DFT results

Within r²SCAN, BeZn2CdSeTe3 (Pm) (under 8 GPa) is found to have a lattice constant a of 7.095 Å, a unit cell dimension b of 4.043 Å, a cell length c of 7.128 Å, a theoretical density of 6.167 g/cm³, a nearest-neighbor distance averaged over all atoms of 2.397 Å and a minimum first-shell distance around Be of 2.335 Å.
Within r²SCAN+rVV10, ScGeSbSe4 (R3m) is found to have a lattice constant a of 3.896 Å, a cell length c of 39.97 Å, a theoretical density of 5.263 g/cm³ and a nearest-neighbor distance averaged over all atoms of 2.684 Å.
TiRhAg2 (I4/mmm) (under 4.5 GPa) was studied in r²SCAN, where its lattice constant a equals 3.721 Å, its cell length c equals 8.803 Å, its theoretical density equals 9.988 g/cm³ and its nearest-neighbor distance averaged over all atoms equals 2.631 Å.
Hf2VMo2 (R-3m) (uniaxial strain ε = +1.2% along [11-20]) was studied in r²SCAN, where its lattice constant a equals 4.632 Å, its cell length c equals 13.93 Å, its theoretical density equals 11.44 g/cm³, its nearest-neighbor distance averaged over all atoms equals 2.699 Å, its minimum first-shell distance around V equals 2.834 Å and its maximum distance from V to its first-shell neighbors equals 3.190 Å.
Within r²SCAN, MgYScPt2 (I-4m2) (ε_biax = +0.5% in the (001) plane) is found to have a lattice constant a of 4.147 Å, a cell length c of 12.13 Å, a theoretical density of 8.729 g/cm³, a nearest-neighbor distance averaged over all atoms of 2.778 Å, a minimum first-shell distance around Y of 3.217 Å and a maximum distance from Y to its first-shell neighbors of 3.217 Å.
Within HSE06, Ti2Si5C7 (R3m) is found to have a lattice constant a of 3.136 Å, a cell length c of 54.41 Å, a theoretical density of 3.442 g/cm³ and a nearest-neighbor distance averaged over all atoms of 1.904 Å.
SiTe (Cmc21) was studied in r²SCAN+rVV10, where its lattice constant a equals 3.840 Å, its unit cell dimension b equals 14.72 Å, its cell length c equals 4.065 Å, its theoretical density equals 4.500 g/cm³ and its nearest-neighbor distance averaged over all atoms equals 2.454 Å.
Hf4InSnN2 (P-6m2) was studied in r²SCAN, where its lattice constant a equals 3.240 Å, its cell length c equals 14.66 Å, its theoretical density equals 12.15 g/cm³ and its nearest-neighbor distance averaged over all atoms equals 2.449 Å.
Co2CrS4 (P-42m) was studied in rVV10, where its lattice constant a equals 5.191 Å, its cell length c equals 4.934 Å, its theoretical density equals 3.723 g/cm³ and its nearest-neighbor distance averaged over all atoms equals 2.167 Å.
SrPtGe3 (I4mm) (under 5 GPa) was studied in r²SCAN, where its lattice constant a equals 4.431 Å, its cell length c equals 9.980 Å, its theoretical density equals 8.484 g/cm³, its nearest-neighbor distance averaged over all atoms equals 2.623 Å and its average of the 5 shortest interatomic distances from the Pt site equals 2.470 Å. Measurements on SrPtGe3 (BaNiSn3 type, I4mm) at ambient pressure find a = 4.486, c = 10.136 Å (powder, X-ray Rietveld refinement).
CrB-type MoB (ε_biax = +1.6% in the (001) plane) was studied in r²SCAN, where its lattice constant a equals 3.196 Å, its unit cell dimension b equals 8.633 Å, its cell length c equals 3.050 Å, its theoretical density equals 8.428 g/cm³, its nearest-neighbor distance averaged over all atoms equals 2.081 Å and its minimum first-shell distance around B equals 1.836 Å. When MoB (Cmcm) is measured, a = 3.142, b = 8.496, c = 3.072 Å (on the paper's own axes). When unstrained MoB (β, Cmcm) is measured, the density is 8.4 g/cm³.
Within r²SCAN, BaSrNb2O6 (Fm-3m) is found to have a lattice constant a of 8.139 Å, a theoretical density of 6.244 g/cm³, a nearest-neighbor distance averaged over all atoms of 2.203 Å, a minimum first-shell distance around Ba of 2.877 Å and a maximum distance from Ba to its first-shell neighbors of 2.877 Å.